Simulation summary

| formula | space group | system | theory | remark | result | lab value |
|---|---|---|---|---|---|---|
| ZrSnS₄ | - | thin (110)-oriented layer, slab thickness ca. 8 Å, Miller indices {100} in the underlying cubic lattice, Te substitution at the outermost S positions | PBEsol | - | mean nearest-neighbour distance 2.479 Å; thickness excluding van der Waals radii 6.494 Å; nearest-neighbour distance from a substitution site to the rest of the slab 2.699 Å | - |
| hafnium oxide(001) slab | Pbca | d_slab = 15.2 Å | PBE | - | E_vac − E_CBM 3.45 eV | HfO2 (phase not stated): electron affinity 2.7 eV |
| KSn₂SiP₃ | Pmc2₁ | - | PET-OMAD-S (machine-learned potential) | - | ΔEf -0.19 eV/atom | - |
| α-gallium oxide | R3̄c | - | r²SCAN | - | length of lattice vector a 4.985 Å; c 13.44 Å | a = 4.979, c = 13.429 Å (α (corundum type), 297 K, X-ray diffraction) |
| GeSiO4 | Cmmm | neutral Ge vacancy, 24-atom cell, from the pure elements | LDA | doubtful: it includes the strain energy of another functional's geometry | defect formation energy 11.60 eV | - |
| Cd₂ZnCl₆ | C2/m | - | HSE06@PBE | - | calculated band gap 4.88 eV | - |
| HfTiSi4 | P-1 | neutral O interstitial, 36-atom cell | PBEsol | - | maximum host-atom displacement Δr_max 0.272 Å | - |
| HfSn₂S₅Se | Cm | 2D form, 1 ML | HSE06@PBE | - | calculated minimum direct energy gap 1.883 eV | - |
| L10 FeNi(110) slab | - | d_slab = 8.7 Å | r²SCAN | doubtful: it includes the strain energy of another functional's geometry | specific surface energy 2.58 J/m2 | - |
| CV₂ | P3̄m1 | neutral carbon vacancy (Vac_C), 27-atom host supercell | rev-vdW-DF2 | - | density of states within about 0.4 eV of the Fermi energy 0.756 states/eV per atom | - |
| CsRb3As4O8 | Pm | - | PBE+D3(BJ) | doubtful | harmonic mean of the directional hole effective masses 3.362 m0 | - |
| Zr | - | (10-11) film, about 10 Å thick, with Y for the outermost Zr | PBE | - | workfunction 3.38 eV | - |
| Mn₂IrAu(110) slab | P4/mmm | d_slab = 7.9 Å | PBEsol | not the ground state | mean nearest-neighbour distance 2.616 Å; film thickness (nucleus to nucleus) 6.242 Å; minimum atomic pair distance r_min 2.519 Å | - |
| ordered Ta₀.₈Nb₀.₂N | P6̄m2 | substitutional molybdenum on the niobium site (MoNb), substitution level 1/4 | PBE | - | density of states within about 0.4 eV of the Fermi energy 0.073 states/eV per atom | - |
| ordered PbS₀.₅Se₀.₅ | R3̄m | - | HSEsol | - | calculated largest Eg near the Fermi energy 0.853 eV; calculated energy separation between the highest filled and lowest empty states 0.853 eV | PbS0.5Se0.5 (alloy, Fm-3m): band gap 0.33 eV (300 K) |
| TaSnS₄ | - | substitutional yttrium on the tantalum site (YTa) in a sheet, substitution level 1/6 | r²SCAN | - | workfunction 5.62 eV | - |